First-principles data

According to GGA-PBE, Hf2WMoN4 [P4mm] has a formation enthalpy of -0.9 eV per atom. At the PBE+D3(BJ) level, CsKO [#216] shows a formation enthalpy of -1.2 eV per atom. At the GGA-PBE level, ScTaSe2Te2 [#156] (remark: doubtful: it includes the strain energy of another functional's geometry) shows a formation enthalpy of -0.8 eV per atom. At the PET-OMat-S (machine-learned potential) level, HgCdSSe [#160] shows a formation enthalpy of -0.4 eV per atom. At the GGA-PBEsol level, YScN2 [C2/m] shows a formation enthalpy of -1.9 eV per atom. In experiments on MgSiO3 (R-3), the formation enthalpy is -1490 kJ/mol (ilmenite, 298 K). According to MS2, akimotoite (MgSiO3) [R-3] has a formation enthalpy of -2.9 eV per atom. At the GGA-PBEsol level, Cu2ZnTiSe4 [I-42m] shows a formation enthalpy of -0.6 eV per atom. At the r²SCAN level, TiW6 [#69] (remark: doubtful: it includes the strain energy of another functional's geometry) shows a formation enthalpy of 0.0 eV per atom. At the GGA-PBE level, ScAl2BN4 [#156] (remark: doubtful: it includes the strain energy of another functional's geometry) shows a formation enthalpy of -1.2 eV per atom. According to MACE-MPA-0 (machine-learned potential), CdZnSn2O6 [#146] has a formation enthalpy of -1.6 eV per atom. According to vdW-DF-cx, InAgB2C2 [#164] (remark: doubtful: it includes the strain energy of another functional's geometry) has a formation enthalpy of 0.3 eV per atom. At the PBE+D3(BJ) level, GeSSe [#156] shows a formation enthalpy of -0.2 eV per atom. According to SevenNet-l3i5 (machine-learned potential), Ga5AlN6 [#8] has a formation enthalpy of -0.7 eV per atom. At the MACE-MPA-0 (machine-learned potential) level, SrHfFe2Ga10 [#47] shows a formation enthalpy of -0.3 eV per atom. At the GGA-PBE level, Ru2Si5 [#123] shows a formation enthalpy of -0.3 eV per atom. At the GGA-PBEsol level, La2NClI2 [#115] shows a formation enthalpy of -1.4 eV per atom. Experiment gives Cr3Ga (Pm-3n) a formation enthalpy of -47.1 kJ/mol (give or take 0.019, by high-temperature direct synthesis calorimetry). At the SevenNet-l3i5 (machine-learned potential) level, Cr3Ga [#223] shows a formation enthalpy of -0.1 eV per atom. At the PBE+U level, MnCu3Ni2O6 [#164] shows a formation enthalpy of -1.2 eV per atom. According to GGA-PBE, GaAlN2 [#160] has a formation enthalpy of -1.0 eV per atom. At the GGA-PBE level, Au3Ag2Cu2Al2 [#156] (remark: doubtful: it includes the strain energy of another functional's geometry) shows a formation enthalpy of -0.1 eV per atom. At the GGA-PBE level, Ca2ZnBi2 [#72] shows a formation enthalpy of -0.6 eV per atom. As measured, CoI2 (CdI2 type, P-3m1) has a formation enthalpy of -21 kcal/mol (298 K). At the SCAN level, CoI2 [P4/mmm] (remark: not the ground state; doubtful: it includes the strain energy of another functional's geometry) shows a formation enthalpy of 0.1 eV per atom. According to GGA-PBEsol, Al3GaO6 [#155] has a formation enthalpy of -2.8 eV per atom. According to GGA-PBEsol, L12 Fe3Pt [#221] has a formation enthalpy of 0.0 eV per atom.